DFT results

Within r2SCAN meta-GGA, Ca2LaNbO6 (calcium lanthanum niobium oxide) (R3) (biaxially strained by +2% in the (0001) plane) is found to have a lattice parameter a of 5.887 Å, a lattice parameter c of 14.67 Å, a density ρ of 4.617 g/cm³, an average nearest-neighbor distance ⟨dNN⟩ of 2.113 Å, a shortest bond length from Nb to its first coordination sphere of 1.956 Å and a longest Nb–X distance (X = first-shell neighbor) of 2.096 Å.
BeCd2Te3 (beryllium cadmium telluride) (P3m1) (biaxially strained by -2.4% in the (0001) plane) was studied in PBEsol+D3(BJ), where its strain-induced change in total energy equals 8.801 meV per atom and its mean in-plane normal stress in the tension-positive convention equals -2.014 GPa.
Cs2Li4AsSb (Pmm2) was studied in DD-r²SCANH, where its calculated band-gap energy equals 1.82 eV.
Within HSE06@PBE, InCl (indium chloride) (Cmcm) is found to have a calculated min. direct gap of 1.554 eV.
Mg3ZnN (magnesium zinc nitride) (Pm-3m) was studied in SCAN, where its density of states within about 0.2 eV of the Fermi energy equals 0.317 states/eV per atom.
Mn3ZnC (manganese zinc carbide) (Pm-3m) (biaxially strained by -1.2% in the (110) plane) was studied in DFT (PBEsol), where its density of states within about 0.2 eV of the Fermi energy equals 0.990 states/eV per atom, its spin polarisation of the electronic states near the Fermi level equals -33.12 %, its highest spin moment of any atom equals 1.673 μB, its strain-induced change in total energy equals 2.718 meV per atom and its mean in-plane normal stress in the tension-positive convention equals -3.479 GPa. In experiments on unstrained Mn3ZnC (Pm-3m), the ordered moment is 1.3 μB (powder, for Mn, 295 K, neutron diffraction).
Within r2SCAN meta-GGA, RbLi2InBr6 (rubidium lithium indium bromide) (R-3) is found to have a conduction-band effective mass of 0.76 mₑ.
Within vdW-DF-cx, Hf2TaNbGe2 (hafnium tantalum niobium germanide) (Immm) (sheared by +4.5% between the [001] and [010] axes) is found to have a density of states within about 0.2 eV of the Fermi energy of 0.472 states/eV per atom, a strain-induced change in total energy of 8.592 meV per atom and a σ_shear of 3.341 GPa.
MnP-type NiSi (biaxially strained by +2% in the (100) plane) was studied in DFT-LDA (remark: doubtful), where its strain-induced change in total energy equals 8.520 meV per atom.
TaNi2Si2 (tantalum nickel silicide) (I4/mmm) was studied in HSE06 hybrid DFT, where its V/N equals 12.6 Å3/atom.
SrAgZnSi2 (strontium silver zinc silicide) (I-4m2) was studied in DFT (PBEsol), where its V/N equals 19.0 Å3/atom.
Within SevenNet-0 (machine-learned potential), intermetallic Mo3Nb3Pt2 (R32) is found to have a formation energy from the elements of -0.38 eV per atom.
Within B3PW91, ordered Mg0.25Zn0.75Te (P3m1) is found to have a calculated band-gap energy of 2.49 eV. Experiment gives Mg0.25Zn0.75Te (alloy, F-43m) a band gap of 2.4 eV (UV-vis-NIR transmittance).
Within HSE06 hybrid DFT, BaSr2As2 (barium strontium arsenide) (P-3m1) is found to have a calculated band-gap energy of 2.07 eV.
Within MS-PBEl, AsF6K2Tl (R3) is found to have a formation energy from the elements of -2.22 eV per atom.
intermetallic WPtNi (P4/nmm) was studied in r2SCAN meta-GGA, where its density of states within about 0.2 eV of the Fermi energy equals 0.774 states/eV per atom, its spin polarisation of the electronic states near the Fermi level equals -30.81 % and its highest spin moment of any atom equals 0.871 μB.
Within r2SCAN meta-GGA, CsRb2SbF6 (R3) is found to have a static dielectric constant of 8.1.
Ir2Si (Fm-3m) was studied in DFT-LDA, where its wavenumber of the lowest-lying optical phonon at the Brillouin zone centre (negative if imaginary) equals 162.6 cm^-1.
Within PBEsol+DMFT, CoGa2Se4 (cobalt gallium selenide) (I-42m) is found to have a maximum long-time d-shell magnetic moment in the paramagnetic phase of 2.833 μB and a max. d-shell μ_inst of 2.873 μB.
Within DFT-LDA, AlAsGa2S3 (Cm) is found to have a formation energy from the elements of -0.76 eV per atom.
Within DFT (PBEsol), intermetallic CaPdCu4 (F-43m) is found to have a wavenumber of the lowest-lying optical phonon at the Brillouin zone centre (negative if imaginary) of 94.50 cm^-1.
Within HSE06 hybrid DFT, O2Te (Fdd2) is found to have a lattice parameter a of 8.244 Å, a cell length b of 10.34 Å, a lattice parameter c of 4.559 Å, a density ρ of 5.458 g/cm³, an average nearest-neighbor distance ⟨dNN⟩ of 1.871 Å and a shortest bond length from O to its first coordination sphere of 1.871 Å. Experiment gives O2Te (paratellurite, P41212) a density of 6.043 g/cm³ (from unit cell).
Within DFT (PBEsol), Ba3SiS5 (I4/mcm) is found to have a second-order elastic constant C13 of 36.40 GPa, a second-order elastic constant C33 of 76.91 GPa, a second-order elastic constant C44 of 36.89 GPa, a Poisson's ratio (Voigt–Reuss–Hill average) of 0.257, a longitudinal sound velocity vl (polycrystalline) of 4.301 km s⁻¹ and a shear sound speed (polycrystalline) of 2.460 km s⁻¹.
ScTi2TaO8 (scandium titanium tantalum oxide) (I-4m2) was studied in DFT (PBEsol), where its conduction-band effective mass equals 1.01 mₑ.